La2B12H (P4/mmm)
functional: r²SCAN
mean atomic volume: 9.8 A^3/atom

α-Bi2Te3
functional: r2SCAN+rVV10
mean atomic volume: 35.1 A^3/atom
experiment: volume = 33.87 Å³/atom (diffraction)

Rh2Ir2Si3As (Pc)
functional: r²SCAN
mean atomic volume: 14.4 A^3/atom

KCuNi2O6 (Cmcm)
functional: r²SCAN
mean atomic volume: 13.2 A^3/atom

Ca4SnO2 (Pnma)
functional: r²SCAN
mean atomic volume: 22.7 A^3/atom

Hf2GeB2 (P63/mmc)
functional: r²SCAN
mean atomic volume: 13.4 A^3/atom

CsCuZrTe3 (Cmcm)
functional: r²SCAN
mean atomic volume: 32.9 A^3/atom

Sr3Sn2Se5 (P-1)
functional: r2SCAN+rVV10
mean atomic volume: 29.7 A^3/atom

Sr3Ca3CuNi4O15 (P1)
functional: r²SCAN
mean atomic volume: 12.1 A^3/atom

Pa3Si5Se2 (I4/mmm)
functional: r²SCAN
mean atomic volume: 19.8 A^3/atom

WMo2GaSi5 (P1)
functional: r²SCAN
mean atomic volume: 13.6 A^3/atom

BaNb2O6 (Pmma)
functional: HSE
mean atomic volume: 14.0 A^3/atom
experiment: BaNb2O6 (P21/c): volume = 13.86 Å³/atom (diffraction)

Li3SF (Pm-3m)
functional: r²SCAN
mean atomic volume: 11.3 A^3/atom

PKU-5 (Al4B6O15)
functional: r2SCAN+rVV10
mean atomic volume: 9.7 A^3/atom

AlGeTe (R-3m)
functional: r2SCAN+rVV10
mean atomic volume: 28.1 A^3/atom

ThNiGe (P4/nmm)
functional: r²SCAN
mean atomic volume: 20.1 A^3/atom